Calculated properties

Q: What does AK13 give for InCsS2 (space group R-3m, no. 166)?
A: The computed smallest valence-to-conduction band gap at the same k-point is 3.261 eV.

Q: What does DFT (LDA) give for CdMgC2O6 (space group R-3, no. 148) (on the lattice of MgFeC2O6)?
A: The computed smallest valence-to-conduction band gap at the same k-point is 4.880 eV.

Task: estimate the DFT-r2SCAN result for Al2ScLaO6 (space group Imm2, no. 44).
Answer: computed smallest valence-to-conduction band gap at the same k-point 4.163 eV

Q: What does evGW0@r²SCAN give for HgSb2SeSCl2 (space group Cm, no. 8) (+1% biaxial strain in the (100) plane)?
A: The computed smallest valence-to-conduction band gap at the same k-point is 2.476 eV.

Task: estimate the DFT-HSE06 result for Cs2CoSeSF (space group Cm) (+2% uniaxial strain along [11-20]).
Answer: computed smallest valence-to-conduction band gap at the same k-point 1.962 eV, energy relative to the unstrained structure 2.155 meV per atom and uniaxial stress (+ tensile, − compressive) 1.468 GPa

Q: What does HSE06+D3(BJ) give for C12H10Cl2HgN2O4 (space group P-1, no. 2)?
A: The computed smallest valence-to-conduction band gap at the same k-point is 3.556 eV.

Task: estimate the PBE0 result for SnAg2Se3 (space group Cmc2_1, no. 36).
Answer: computed smallest valence-to-conduction band gap at the same k-point 1.382 eV

Task: estimate the TPSSh result for Ge4STe3 (space group R3m, no. 160) (+1% biaxial strain in the (0001) plane, other dimensions held).
Answer: computed smallest valence-to-conduction band gap at the same k-point 0.683 eV

Task: estimate the HSE06+D3 result for C10H6In2F4N4 (space group C2/m, no. 12).
Answer: computed smallest valence-to-conduction band gap at the same k-point 4.465 eV

Q: What does HSE06+D3 give for hafnium triselenide (HfSe3) (space group P2_1/m, no. 11)?
A: The computed smallest valence-to-conduction band gap at the same k-point is 1.373 eV.

Q: What does evGW0@r²SCAN give for SrNiTeO6 (space group P312)?
A: The computed smallest valence-to-conduction band gap at the same k-point is 3.558 eV.

Q: What does DFT-HSE06 give for WMg4Te3O16 (space group C2, no. 5) (-2% biaxial strain in the (001) plane)?
A: The computed smallest valence-to-conduction band gap at the same k-point is 4.345 eV, the energy relative to the unstrained structure is 8.296 meV per atom and the average in-plane stress (tensile positive) is -6.001 GPa.

Task: estimate the r²SCANh result for zinc silicon diphosphide (ZnSiP2) (space group Pna2_1, no. 33) (+0.75% uniaxial strain along [100]).
Answer: computed smallest valence-to-conduction band gap at the same k-point 2.411 eV and median of the energy distribution of optical transitions 5.423 eV
When unstrained ZnSiP2 (I-42d) is measured, the smallest direct gap is 3.03 eV (80 K, thermoreflection).

Q: What does DFT-HSE06 give for TlC4O2F2 (space group P-1, no. 2) (-0.75% uniaxial strain along [010]) (remark: doubtful: it relaxed to a cell whose proportions differ from the given one's by over 8%)?
A: The computed smallest valence-to-conduction band gap at the same k-point is 4.539 eV, the energy relative to the unstrained structure is 0.101 meV per atom and the uniaxial stress (+ tensile, − compressive) is -0.066 GPa.

Q: What does DFT-r2SCAN give for Mg2Fr4TeSe3 (space group Cm, no. 8)?
A: The computed smallest valence-to-conduction band gap at the same k-point is 2.580 eV.

Task: estimate the DFT-HSE06 result for HgCr2O4 (space group I41/amd) (-3% biaxial strain in the (100) plane, other dimensions held).
Answer: computed smallest valence-to-conduction band gap at the same k-point 3.390 eV, maximum site-projected spin moment 2.432 Bohr magnetons, energy relative to the unstrained structure 28.45 meV per atom and average in-plane stress (tensile positive) -13.82 GPa
Experiment gives HgCr2O4 (Fd-3m) an ordered moment of 1.74 μB (for Cr, assuming a single magnetic phase, at a low temperature, by neutron diffraction, on a polycrystal).

Q: What does LDA (VWN) give for silver tetrachloroaurate (AgAuCl4) (space group C2/m, no. 12) (on the lattice of AgAuBr4)?
A: The computed smallest valence-to-conduction band gap at the same k-point is 1.083 eV.

Q: What does mTASK give for PbMgNaCs (space group Ama2, no. 40)?
A: The computed smallest valence-to-conduction band gap at the same k-point is 1.049 eV.

Task: estimate the r²SCAN+D3(BJ) result for AgNCO (space group P2_1/m, no. 11).
Answer: computed smallest valence-to-conduction band gap at the same k-point 3.457 eV

Task: estimate the CAM-B3LYP+SOC result for CdMg3Zn4Se8 (space group P3m1).
Answer: computed smallest valence-to-conduction band gap at the same k-point 4.598 eV

Task: estimate the HSEsol result for Mo3Se4Te2 (space group P-6m2, no. 187).
Answer: computed smallest valence-to-conduction band gap at the same k-point 1.017 eV

Task: estimate the DFT-r2SCAN result for lead scandium tantalum oxide (Pb2ScTaO6) (space group Pmm2, no. 25) (on the lattice of Pb2FeTaO6).
Answer: computed smallest valence-to-conduction band gap at the same k-point 3.209 eV

Task: estimate the DFT-HSE06 result for YLu2TaO7 (space group Cmcm) (on the lattice of LaLu2TaO7).
Answer: computed smallest valence-to-conduction band gap at the same k-point 5.037 eV

Task: estimate the DD-RSH-CAM result for calcium dioxide (CaO2) (space group I4/mmm, no. 139) (at 8 GPa).
Answer: computed smallest valence-to-conduction band gap at the same k-point 6.953 eV

Q: What does DD-PBE0 give for GaAl2P3 (space group Cc) (+2% uniaxial strain along [100], other dimensions held)?
A: The computed smallest valence-to-conduction band gap at the same k-point is 2.582 eV.

Q: What does DFT-r2SCAN give for FePtF6 (space group P-31c) (no spin)?
A: The computed smallest valence-to-conduction band gap at the same k-point is 0.545 eV.

Task: estimate the DFT-HSE06 result for Sn2Pb3MgS6 (space group P3m1, no. 156) (-0.5% biaxial strain in the (0001) plane).
Answer: computed smallest valence-to-conduction band gap at the same k-point 0.510 eV

Q: What does DFT (LDA) give for lithium trisilicate (Li2Si3O7) (space group Pbcm, no. 57)?
A: The computed smallest valence-to-conduction band gap at the same k-point is 5.436 eV.

Task: estimate the rVV10 result for C8H9NSe (space group P-1, no. 2) (at 0.5 GPa).
Answer: computed smallest valence-to-conduction band gap at the same k-point 1.895 eV

Q: What does GW (G₀W₀@r²SCAN) give for CaPtO3 (space group P63mc)?
A: The computed smallest valence-to-conduction band gap at the same k-point is 4.111 eV.

Q: What does HSE06+D3 give for β-TeO2 (space group Pbca) (-4.5% biaxial strain in the (001) plane)?
A: The computed smallest valence-to-conduction band gap at the same k-point is 3.272 eV and the average in-plane stress (tensile positive) is -4.347 GPa.
When unstrained TeO2 (Pbca) is measured, the optical gap is 3.7 eV (optical absorption).

Task: estimate the DFT-HSE06 result for Cs2CuIrCl6 (space group Fm-3m).
Answer: computed smallest valence-to-conduction band gap at the same k-point 2.005 eV